Ca2Y3Ge3 [P63/mcm], ion: Ca, by: vacancy, directions: 1 by r2SCAN (on a learned potential's structures, which DFT didn't relax again where its forces were small, with any size correction from that potential's own relaxations) → migration barrier for Ca by vacancies along the easiest path 0.85 eV
(1 0 3) calcium nickel nitride surface [P42/mmc], NSP calculation by r2SCAN meta-GGA → surface energy 1.54 J/m²
chalcopyrite zinc germanium phosphide by r2SCAN meta-GGA → theoretical band gap 1.43 eV [experiment: band gap 2.0 eV (single crystal, absorption edge and electroreflectance)]
Mg2Cu [Fddd] by r2SCAN meta-GGA → shear modulus 34 GPa, Young's modulus 85 GPa